With HSE, we obtain for BaSrIn2N2 (Imma) a volume of 22.4 Å³/atom.

Calculations on ordered Ta0.5Nb0.5N (P-6) with LDA yield a volume of 11.1 Å³/atom.

Calculations on ordered AlP0.5Sb0.5 (Pmc2_1) (+0.5% biaxial strain in the (001) plane) with GGA-PBEsol yield a volume of 24.7 Å³/atom.

With PET-MAD-S 1.6+D3(BJ) (machine-learned potential), we obtain for LaO8ScTa2 (C2) (-3% biaxial strain in the (100) plane) a volume of 11.8 Å³/atom.

Experimentally, unstrained BBaFO3Zn (P-6) has a volume of 13.59 Å³/atom (diffraction). With PET-MAD-S 1.6 (machine-learned potential), we obtain for BBaFO3Zn (P-6) (+2% biaxial strain in the (11-20) plane) a volume of 13.9 Å³/atom.

With LDA, we obtain for FKN2Rb (C2/m) a volume of 18.1 Å³/atom.

Experimentally, GaN (P63mc) has a volume of 11.52 Å³/atom (diffraction). With rMS-RPBEl, we obtain for zinc-blende GaN (F-43m) a volume of 11.5 Å³/atom.

Calculations on GaMgZn (F-43m) with GGA-PBEsol yield a volume of 18.7 Å³/atom.

Calculations on NbTi (Imma) with r²SCAN yield a volume of 17.5 Å³/atom.

Calculations on MnFe2ZnN (P4/mmm) with GGA-PBEsol yield a volume of 10.2 Å³/atom.

With rVV10, we obtain for ZnGa2GeO6 (P-3m1) a volume of 11.6 Å³/atom.

With PET-OMat-S (machine-learned potential), we obtain for Ga3InP2Sb2 (P-4m2) a volume of 26.7 Å³/atom.

With r²SCAN, we obtain for Ca3Sn2Zn (P4/mmm) a volume of 26.9 Å³/atom.

Calculations on AlCu4ScTiZn (P4/mmm) with PET-OMAD-S (machine-learned potential) yield a volume of 13.6 Å³/atom.

With GGA-PBEsol, we obtain for LiPd5 (Cmmm) a volume of 14.1 Å³/atom.

Calculations on AgCu2Ir (P4/mmm) (at 10 GPa) with HISS yield a volume of 13.1 Å³/atom.

With GGA-PBEsol, we obtain for BaLi2P2Sr (Imm2) a volume of 23.2 Å³/atom.

Calculations on AsK4Na2P (P-6m2) with GGA-PBEsol yield a volume of 30.7 Å³/atom.

With r²SCAN+SOC, we obtain for AgSn2 (I4/mcm) a volume of 23.7 Å³/atom.

In the lab, BNi (Cmcm) shows a volume of 8.02 Å³/atom (diffraction). With MACE-MPA-0 (machine-learned potential), we obtain for BNi (Cmcm) a volume of 7.9 Å³/atom.

Calculations on MgZrIrIn (F-43m) (+1.5% biaxial strain in the (001) plane) with LDA yield a volume of 17.2 Å³/atom.

Calculations on CdF6Th (Fm-3m) with HISS yield a volume of 22.1 Å³/atom.

With r²SCAN, we obtain for GdAuF6 (R-3) (remark: doubtful: it relaxed to a cell whose proportions differ from the given one's by over 8%) a volume of 16.1 Å³/atom.

When NbNi3 (Pmmn) is measured, the volume is 12.44 Å³/atom (diffraction). With GGA-PBEsol, we obtain for NbNi3 (Pm-3m) a volume of 12.0 Å³/atom.